First-principles data

At the hybrid DFT (HSE06) level, BaCaSc2O5 [P4/mmm] shows a computed smallest direct band-gap energy E$_{g}$,dir of 3.83 eV, a D$_{calc}$ of 4.56 g/cm3 and an E$_{hull}$ (compound itself excluded from the hull) of 62 meV per atom.
At the r2SCANh level, Sr3WN4 [Pmn21] shows a computed smallest direct band-gap energy E$_{g}$,dir of 3.23 eV, a computed band-gap energy (incl. SOC) of 3.09 eV, a D$_{calc}$ of 5.40 g/cm3 and an E$_{hull}$ (compound itself excluded from the hull) of 50 meV per atom.
According to hybrid DFT (HSE06), LaAl3C3 [Pnma] has a computed smallest direct band-gap energy E$_{g}$,dir of 0.61 eV and a computed band-gap energy (incl. SOC) of 0.45 eV.
According to hybrid DFT (HSE06), orthorhombic Cs$_{2}$NaTaSe$_{4}$ [Fddd, no. 70] has a computed smallest direct band-gap energy E$_{g}$,dir of 3.15 eV.
According to hybrid DFT (HSE06), monoclinic Cd$_{4}$(OH)S$_{3}$Cl [P2$_{1}$/m, no. 11] has a computed smallest direct band-gap energy E$_{g}$,dir of 2.42 eV and a computed band-gap energy (incl. SOC) of 2.41 eV.
According to hybrid DFT (HSE06), orthorhombic Ba$_{2}$InSb$_{2}$F [P2$_{1}$2$_{1}$2$_{1}$, no. 19] has a computed smallest direct band-gap energy E$_{g}$,dir of 1.77 eV and a computed band-gap energy (incl. SOC) of 1.37 eV.
According to hybrid DFT (HSE06), Cu3TaSe2S2 [F-43m] has a computed smallest direct band-gap energy E$_{g}$,dir of 2.85 eV.
At the hybrid DFT (HSE06) level, tetragonal YAlN$_{2}$ [I$\bar{4}$2d, no. 122] shows a computed smallest direct band-gap energy E$_{g}$,dir of 4.13 eV and a computed band-gap energy (incl. SOC) of 4.02 eV.
According to hybrid DFT (HSE06), orthorhombic SrHfO$_{3}$ [Pnma, no. 62] has a computed smallest direct band-gap energy E$_{g}$,dir of 5.86 eV and a computed band-gap energy (incl. SOC) of 5.75 eV. When SrHfO3 (Pnma) is measured, the band gap is 6.1 eV (film, spectroscopic ellipsometry).
At the hybrid DFT (HSE06) level, orthorhombic La$_{2}$TiO$_{5}$ shows a computed smallest direct band-gap energy E$_{g}$,dir of 5.27 eV.
According to hybrid DFT (HSE06), rhombohedral Li$_{2}$SnTeO$_{6}$ [R3, no. 146] has a computed smallest direct band-gap energy E$_{g}$,dir of 3.92 eV and a computed band-gap energy (incl. SOC) of 3.81 eV. In experiments on Li2SnTeO6 (Pnn2), the band gap is 4.0 eV.
At the DFT (r2SCAN) level, tetragonal NbN [I4$_{1}$md, no. 109] shows a computed smallest direct band-gap energy E$_{g}$,dir of 0.86 eV.
At the hybrid DFT (HSE06) level, BaCaMg4N4 [P-3m1] shows a computed smallest direct band-gap energy E$_{g}$,dir of 2.15 eV.
At the hybrid DFT (HSE06) level, orthorhombic BiAs$_{3}$O$_{6}$ [P2$_{1}$2$_{1}$2, no. 18] shows a computed smallest direct band-gap energy E$_{g}$,dir of 3.22 eV.
According to r2SCAN+rVV10, tetragonal Ba$_{3}$Ge$_{2}$Si$_{2}$Te [I$\bar{4}$2m, no. 121] has a computed smallest direct band-gap energy E$_{g}$,dir of 0.83 eV.
At the hybrid DFT (HSE06) level, Ca2Y2HfSi3O13 [P-1] shows a computed smallest direct band-gap energy E$_{g}$,dir of 6.94 eV.